{"formula": "ZrTiPd", "sg": "P4/nmm", "case": "+1.6% biaxial strain in the (001) plane", "xc": "MACE-MPA-0 (machine-learned potential)", "volume [Å³/atom]": 18.3}
{"formula": "Be₄CsP₃", "sg": "P4/mmm", "xc": "MACE-MPA-0 (machine-learned potential)", "remark": "without LO-TO splitting", "top optical phonon [cm-1]": 601}
{"formula": "Zn₂HgS₃", "sg": "P6₃mc", "xc": "Stillinger-Weber (force field)", "volume [Å³/atom]": 21.5}
{"formula": "SnGe₂STe₂", "sg": "P3m1", "case": "at 1 GPa", "xc": "PBEsol", "lowest optical phonon at the zone centre (negative if imaginary) [cm⁻¹]": 63.83, "mean lattice thermal conductivity at 300 K [W/(m K)]": 1.708, "lattice thermal conductivity across the c axis at 300 K [W/(m K)]": 1.812, "lattice thermal conductivity along the c axis at 300 K [W/(m K)]": 1.499, "mean lattice thermal conductivity at 300 K with a single isotope of each element [W/(m K)]": 1.722}
{"formula": "CrRbSe₂", "sg": "I4̄m2", "xc": "r2SCAN", "volume [Å³/atom]": 28.3}
{"formula": "AlLuO3", "sg": "P-6m2", "xc": "r2SCAN", "volume [Å³/atom]": 14.0}
{"formula": "ZrAuGa2", "sg": "P4/mmm", "xc": "r2SCAN", "remark": "doubtful: the k-mesh, or the interpolation on it, may be too coarse", "density of states within about 0.2 eV of the Fermi level [states/eV per atom]": 0.340}
{"formula": "Mg2W3O8", "sg": "P63mc", "xc": "r2SCAN", "remark": "doubtful: the cells may differ in a second way, such as a distortion that only some of them made, so their differences needn't come from the stated change", "lowest optical phonon at the zone centre (negative if imaginary) [cm⁻¹]": 49.24}
{"formula": "In₄CuNi", "sg": "P4/mmm", "case": "at 6 GPa", "xc": "HSE06", "remark": "without LO-TO splitting", "top optical phonon [cm-1]": 215}
{"formula": "SnTi₂Zr₂Sb", "sg": "I4mm", "xc": "PET-OMAD-S (machine-learned potential)", "shear modulus (Hill average) [GPa]": 37.84, "Young's modulus (Hill average) [GPa]": 101.7, "elastic constant C11 [GPa]": 127.5, "elastic constant C12 [GPa]": 107.7, "elastic constant C13 [GPa]": 82.53, "elastic constant C33 [GPa]": 184.0}
{"formula": "VMoC₂", "sg": "P6₃/mmc", "xc": "rev-vdW-DF2", "energy of formation [eV/atom]": -0.24}
{"formula": "Ga2PAs", "sg": "Pmn21", "xc": "PBEsol", "theoretical smallest direct gap [eV]": 1.031, "experiment": "GaP0.5As0.5 (alloy, F-43m): smallest direct gap = 2.04 eV (polycrystal, 1e+17 carriers per cm³, 300 K, electroreflectance)"}
{"formula": "PtCo₅", "sg": "Cmmm", "xc": "r2SCAN", "remark": "without LO-TO splitting", "top optical phonon [cm-1]": 260}
{"formula": "Pb₂AlNaO₆", "sg": "R3", "xc": "r2SCAN", "density [g/cm³]": 7.634, "mean distance to the nearest neighbour [Å]": 2.000, "lattice constant a [Å]": 5.403, "lattice constant c [Å]": 14.46, "mean distance from the Al site to its 6 nearest neighbours [Å]": 1.931}
{"formula": "Pt₂Nb", "sg": "Immm", "case": "biaxially strained by -0.8% in the (001) plane", "xc": "SOGGA11", "remark": "without LO-TO splitting", "top optical phonon [cm-1]": 190}
{"formula": "PbCsBr₃", "sg": "I4/mcm", "case": "biaxially strained by +0.8% in the (110) plane", "xc": "LDA", "theoretical smallest direct gap [eV]": 1.530}
{"formula": "ZrSiTe", "sg": "P4/nmm", "xc": "rVV10", "volume [Å³/atom]": 23.2, "experiment": "volume = 21.66 Å³/atom (295 K, diffraction)"}
{"formula": "In6P2AsSb3", "sg": "P3m1", "xc": "PBEsol", "remark": "without LO-TO splitting", "top optical phonon [cm-1]": 307}
{"formula": "Tl₂ICl", "sg": "Amm2", "case": "biaxially strained by +0.5% in the (001) plane", "xc": "rVV10", "strain normal to the (001) plane [%]": -0.230}
{"formula": "AgYMg₂", "sg": "F4̄3m", "xc": "PET-OMAD-S (machine-learned potential)", "volume [Å³/atom]": 21.7}
{"formula": "WZrGeSi₃", "sg": "P4mm", "case": "cell parameters taken from TaWGeSi₃", "xc": "PBEsol", "resistivity times mean free path, ρλ (along c) [10⁻¹⁶ Ω m²]": 20.46}
{"formula": "Ni3Sn", "sg": "Pm-3m", "case": "on the lattice of Ni3Ga", "xc": "r2SCAN", "net moment [μB/atom]": 0.00}
{"formula": "SnMg₄SiO₈", "sg": "I4̄", "xc": "PBEsol+D3(BJ)", "mean electron mass [m_e]": 0.38}
{"formula": "Be2Cd2Se3S", "sg": "Cm", "xc": "AK13", "hole mass (harmonic mean over directions) [m_e]": 0.594}